KMn<sub>2</sub>Nb<sub>3</sub>O<sub>10</sub> (P4/mmm) | PBE+U | largest single-site spin moment (m<sub>max</sub>) 4.680 μ_B
ordered Mg<sub>0.375</sub>Cd<sub>0.625</sub>O (P3m1) | PBEsol | enthalpy of formation -1.59 eV/atom
4H-CSi (P6<sub>3</sub>mc), +2.25% biaxial strain in the (0001) plane | MEAM (force field) | lowest zone-centre optic mode frequency (negative when imaginary) 91.52 cm-1
In<sub>3</sub>Lu (Pm-3m) | PBEsol | atomic volume 23.1 Å³ per atom; vs expt.: volume 23.59 Å³/atom (diffraction)
WMoN2 (Pmm2) | PET-OMat-S (machine-learned potential) | lowest zone-centre optic mode frequency (negative when imaginary) 121.3 cm-1
Ga<sub>4</sub>Te (P-42<sub>1</sub>c) | PET-OMat-S (machine-learned potential) (remark: doubtful: it relaxed to a cell whose proportions differ from the given one's by over 8%) | lowest zone-centre optic mode frequency (negative when imaginary) -34.87 cm-1
ScTaGa2As2 (F222), +1.5% biaxial strain in the (100) plane, other dimensions held | PBEsol | mean nearest-neighbor separation 2.700 angstrom | distance from tantalum to the closest atom in its first coordination shell 2.729 angstrom | maximum distance from Ta to its first-shell neighbors 2.964 angstrom
AsNb<sub>2</sub>O<sub>10</sub>Ta (Pm) | MS2 (remark: doubtful) | orientationally averaged effective hole mass (harmonic average) 8.427 m₀
α-Ga<sub>2</sub>O<sub>3</sub> (R-3c), +2.4% biaxial strain in the (0001) plane, other dimensions held | HSE06@PBE | computed band gap 3.88 eV; vs expt.: unstrained Ga2O3 (α, corundum, R-3c): band gap 5.1 eV
AsB<sub>3</sub>In<sub>3</sub>P<sub>5</sub> (P3m1), +2% uniaxial strain along [0001], other dimensions held | MACE-MPA-0 (machine-learned potential) | energy relative to the unstrained structure 4.199 meV per atom | longitudinal stress in uniaxial tension (+) or compression (−) 3.466 GPa
F<sub>2</sub>HIn (P4/mmm), -1.6% biaxial strain in the (001) plane | PBE | orientationally averaged effective hole mass (harmonic average) 0.587 m₀
CaO<sub>3</sub>Pb (I4/mcm) | HSE06@PBE | computed smallest valence-to-conduction band gap at the same k-point 0.960 eV
ZrSiO4 (P2/c), at 1.5 GPa | PBE | unit-cell parameter a 5.311 angstrom | unit cell dimension b 5.378 angstrom | length of lattice vector c 5.388 angstrom | mass density 4.450 g/cm3 | mean nearest-neighbor separation 1.822 angstrom | distance from oxygen to the closest atom in its first coordination shell 1.773 angstrom; vs expt.: ZrSiO4 (zircon, I41/amd) at ambient pressure: density 4.669 g/cm³ (X-ray density)
c-BN | HSEsol | computed smallest valence-to-conduction band gap at the same k-point 10.49 eV; vs expt.: BN (hexagonal layered, P63/mmc): smallest direct gap 6.36 eV (film, 300 K, photocurrent excitation spectroscopy)
rock salt PbTe, +2.4% uniaxial strain along [001] | PBEsol | energy relative to the unstrained structure 6.813 meV per atom | longitudinal stress in uniaxial tension (+) or compression (−) 2.620 GPa
BrCs<sub>2</sub>F (P4/mbm) | SevenNet-0 (machine-learned potential) | second-order elastic constant C<sub>44</sub> 5.36 GPa | Voigt-Reuss-Hill Poisson ratio ν<sub>VRH</sub> 0.297 | longitudinal wave speed c<sub>L</sub> in a polycrystal 2.385 km s⁻¹ | transverse sound velocity v<sub>t</sub> of the polycrystalline aggregate 1.281 km s⁻¹ | elastic Debye temperature θ<sub>D</sub> 126.8 K
S<sub>4</sub>SnZr (P-4m2) | PBEsol | enthalpy of formation -0.92 eV/atom
ordered PbS<sub>0.5</sub>Se<sub>0.5</sub> (R-3m), +4.5% biaxial strain in the (0001) plane, other dimensions held | PBEsol | lowest zone-centre optic mode frequency (negative when imaginary) -54.41 cm-1
NaCl-type SbSc | r²SCAN | atomic volume 25.4 Å³ per atom; vs expt.: volume 24.87 Å³/atom (diffraction)
C<sub>2</sub>HfSi (P6<sub>3</sub>mc) | PBE | enthalpy of formation -0.08 eV/atom
O<sub>6</sub>Pb<sub>2</sub>SnTi (P4/mmm) | PBE | orientationally averaged effective hole mass (harmonic average) 0.479 m₀
AgO (P4<sub>2</sub>/mmc) | PBE | atomic volume 15.3 Å³ per atom; vs expt.: AgO (C2/c): volume 13.31 Å³/atom (diffraction)
Cd3STe2 (P-3m1) | PET-OMAD-S (machine-learned potential) | enthalpy of formation -0.32 eV/atom
Mg<sub>3</sub>Ni<sub>8</sub>Pd (P-4m2) | EAM (force field) | bulk modulus B<sub>0</sub> 133 GPa